DFT results

When Ba₂Ga₄TeSe₇ (Pm) is calculated with HSE06, the volume is 30.4 Å³/atom.
We ran PET-MAD-S 1.6 (machine-learned potential) on In5Al2As5Bi2 (R3m) and found that its volume is 29.3 Å³/atom.
In the lab, unstrained CdCN2 (R-3m) shows a volume of 13.10 Å³/atom (diffraction). When CdCN2 (R-3m) (+1.6% biaxial strain in the (11-20) plane) is calculated with SevenNet-l3i5+D3(BJ) (machine-learned potential), the volume is 13.6 Å³/atom.
When CoPtSi₄ (P4/mmm) (at 12 gigapascals) is calculated with LDA, the volume is 13.1 Å³/atom.
We ran SCAN+rVV10 on BaMg₂AuAg (Fmm2) and found that its volume is 24.9 Å³/atom.
When TlCdFI₂ (P2₁/m) is calculated with r2SCAN+rVV10 (remark: doubtful: it relaxed to a cell whose proportions differ from the given one's by over 8%), the volume is 32.1 Å³/atom.
When Hf₂SSeTe₂ (Pm) is calculated with rVV10, the volume is 27.8 Å³/atom.
We ran PET-OMAD-S (machine-learned potential) on GeSnO4 (P2/c) and found that its volume is 10.5 Å³/atom.